Calculated properties

At the PET-MAD-S 1.6 (machine-learned potential) level, Ni3Ga (I4/mmm) (-1.5% uniaxial strain along [110]) shows a cell volume per atom of 11.0 Å3/atom.
At the HLE17 level, Y₂Pt₂In (P4/mbm, tetragonal) (+3% biaxial strain in the (001) plane, other dimensions held) (remark: doubtful) shows a mean density of states in a window of roughly ±0.2 eV centred on EF of 0.570 states/eV per atom.
According to HSE06, Ta3NiO8 (Cm) has a mean density of states in a window of roughly ±0.4 eV centred on EF of 0.057 states/eV per atom, a DOS spin polarization near EF of 0.08 % and a max. atomic spin moment ms of 1.735 μ_B.
At the PBEsol+DMFT level, Nb4Ga3 (I4/mmm) shows a maximum long-time d-shell magnetic moment in the paramagnetic phase of 0.134 μ_B, a maximum instantaneous local moment of a d shell of 1.745 μ_B and a quasiparticle mass enhancement factor m*/mb of 1.105.
At the HSE06 level, ScCrIr₆ (P4/mmm, tetragonal) shows a mean density of states in a window of roughly ±0.2 eV centred on EF of 0.400 states/eV per atom.
According to r2SCAN, Ti₂Ag (Fmmm, orthorhombic) has a calculated energy gap of 0.00 eV.
At the MACE-MPA-0 (machine-learned potential) level, U₃RuRh₂Sn₃ (P6̄, hexagonal) (+1% biaxial strain in the (0001) plane) shows a cell volume per atom of 21.1 Å3/atom.
According to LDA, carbon bisulfide (C2/c, monoclinic) has a cell volume per atom of 22.4 Å3/atom.
According to optB88-vdW, dilithium cyanamide (I4/mmm, tetragonal) (+0.5% biaxial strain in the (001) plane) has an orientationally averaged effective hole mass (harmonic average) of 1.145 m_e, a strain energy Es of 0.122 meV per atom and an average of the two in-plane principal stresses (tension taken as positive) of 0.328 GPa.
According to HSE06+D3, C9H11NO3 (P1) (remark: doubtful: two programs disagree under rVV10) has a c-axis length of 7.374 Å. In experiments on C9H11NO3 (P1), a = 4.801, b = 6.552, c = 7.505 Å (single crystal, 173 K, single-crystal X-ray diffraction, on the paper's own axes).
At the r2SCAN level, Ta₆PdPt (Pm3̄, cubic) (+1.6% uniaxial strain along [111], other dimensions held) shows a mean density of states in a window of roughly ±0.2 eV centred on EF of 1.010 states/eV per atom, a strain energy Es of 4.472 meV per atom and a stress along the uniaxial loading direction (positive for tension) of 5.128 GPa.
According to LDA+U, Rb2UF6 (P-62m) has a calculated energy gap of 3.39 eV.
According to PBEsol, Ca2CdSeO6 (Fm-3m) (remark: without LO-TO splitting) has a highest Γ-point phonon frequency of 782 cm-1.
At the PBEsol level, FeRu₂ (P2₁/m, monoclinic) shows a net magnetic moment μ of 0.00 Bohr magnetons per atom.
According to SCAN+rVV10, AgAlSiTe₄ (I4̄, tetragonal) (+2.4% uniaxial strain along [001]) has an orientationally averaged effective hole mass (harmonic average) of 0.290 m_e, a strain energy Es of 1.741 meV per atom and a stress along the uniaxial loading direction (positive for tension) of 0.812 GPa.
At the PET-OMat-S (machine-learned potential) level, Na4GaBr5 (C2/m) shows a cell volume per atom of 28.5 Å3/atom.
At the r2SCAN level, UH2O4 (Cmce) (+1% biaxial strain in the (100) plane) (remark: doubtful: two programs disagree under PBEsol) shows a minimum first-shell distance around U of 1.785 Å and a distance from U to its farthest first-shell neighbor of 1.785 Å.
According to r2SCAN, La₂SbO₂ (I4/mmm, tetragonal) has a mean density of states in a window of roughly ±0.2 eV centred on EF of 0.167 states/eV per atom.
At the PET-MAD-S 1.6 (machine-learned potential) level, BeZn₃TeS₃ (Ima2, orthorhombic) shows a vt (polycrystal) of 2.857 km s⁻¹ and a θD^el of 347.4 K.
According to PET-OMat-S+D3(BJ) (machine-learned potential), HfZr₂Se₆ (P3̄1m, trigonal) (P-31m order with 67% unlike pairs) has a cell volume per atom of 24.3 Å3/atom.
At the PBEsol level, Sr2Sc2O5 (P4/mmm) (-2.25% biaxial strain in the (100) plane) shows a cell volume per atom of 13.8 Å3/atom.
At the r2SCAN level, FrCs₃H₄O₄ (Cm, monoclinic) shows an E_rel (reference: P1 ordering, 50% unlike pairs) of -0.163 meV per atom.
At the r2SCAN level, CoGaO₃ (P6₃/mmc, hexagonal) shows a me* of 2.04 m_e.
According to PET-OMAD-S (machine-learned potential), Pt₂Ni₃Al₅ (C2/m, monoclinic) (+1.5% biaxial strain in the (001) plane) has a strain energy Es of 5.047 meV per atom and an average of the two in-plane principal stresses (tension taken as positive) of 4.037 GPa.